Simulation summary

CsMnHfAsS$_{2}$ (space group Cmcm, orthorhombic)
functional: r2SCAN+rVV10
theoretical least direct gap: 0.63 eV

MgBe$_{2}$As$_{2}$ (space group P$\bar{3}$m1, trigonal)
functional: diffusion Monte Carlo on cohesion (with LDA's fixed nodes, against r2SCAN)
correction by diffusion Monte Carlo to the cohesive energy: -0.22 eV per atom

Ba$_{2}$CdAs$_{2}$ (space group Ibam, orthorhombic)
functional: HSE06 hybrid DFT
theoretical band gap: 1.25 eV

AgCd (space group R3, rhombohedral)
functional: r2SCAN meta-GGA
net magnetic moment: 0.00 μB/atom

PbCdOCl$_{2}$ (space group P2$_{1}$/m, monoclinic)
functional: r2SCAN meta-GGA
formation energy: -1.39 eV/atom

WTcCl$_{6}$ (space group P$\bar{3}$1m, trigonal)
functional: r2SCAN+U+rVV10
net magnetic moment: 0.00 μB/atom

Ca$_{2}$ReTcO$_{6}$ (space group R$\bar{3}$, rhombohedral)
functional: r2SCAN meta-GGA
volume: 11.7 Å³/atom

RbGdPt$_{6}$B$_{2}$ (space group P6/mmm, hexagonal)
functional: r2SCAN meta-GGA
volume: 21.2 Å³/atom

NdCuSi (space group P6$_{3}$/mmc, hexagonal)
functional: r2SCAN meta-GGA
volume: 20.3 Å³/atom
measured: volume = 20.01 Å³/atom (diffraction)

Na$_{3}$Fe$_{6}$O$_{10}$ (space group C2/c, monoclinic)
functional: r2SCAN+U
density: 4.57 g/cm³
energy above competing phases: 49 meV/atom

RbMnF$_{6}$ (space group P$\bar{1}$, triclinic)
functional: r2SCAN meta-GGA
density: 3.57 g/cm³
energy above competing phases: 11 meV/atom
cohesive energy: 3.68 eV/atom

FeCrF6 (space group R-3), transition: Curie
functional: r2SCAN+U fit to orders, Monte Carlo
Curie temperature by the fit to orders: 96 K

KCuTe$_{2}$ (space group P4/nmm, tetragonal)
functional: r2SCAN meta-GGA
volume: 29.6 Å³/atom

NiHf$_{2}$Te$_{4}$ (space group Cm, monoclinic)
functional: HSE06 hybrid DFT
band gap by HSE06: 0.07 eV

Ca$_{3}$Bi$_{2}$I$_{6}$ (space group R$\bar{3}$m, rhombohedral)
functional: r2SCAN+rVV10
theoretical band gap: 0.91 eV

CsSbXeCl$_{6}$ (space group F$\bar{4}$3m, cubic)
functional: HSE06 hybrid DFT
theoretical band gap: 3.34 eV

Na$_{3}$CoO$_{4}$ (space group I$\bar{4}$2m, tetragonal)
functional: DFT (PBE)
volume: 15.1 Å³/atom

SmThAs2S2 (space group P4mm)
functional: DFT (PBE)
volume: 22.3 Å³/atom

CsCl-type TiOs
functional: r2SCAN meta-GGA
formation energy: -0.81 eV/atom

LaMgSi (space group I4$_{1}$md, tetragonal)
functional: r2SCAN meta-GGA
density: 4.13 g/cm³
cohesive energy: 3.93 eV/atom

GeNBr (space group Pca2$_{1}$, orthorhombic)
functional: r2SCAN meta-GGA
formation energy: -0.39 eV/atom

NP-LaPdSn
functional: r2SCAN meta-GGA
density: 8.20 g/cm³
energy above competing phases: 13 meV/atom
cohesive energy: 4.74 eV/atom
states at Fermi level: 0.80 per eV per atom

Sr3Cr10O16 (space group Cmm2)
functional: r2SCAN+U
remark: the magnetic order is undecided
net magnetic moment: 0.00 μB/atom

half-Heusler LiMgAs
functional: r2SCAN meta-GGA
volume: 19.5 Å³/atom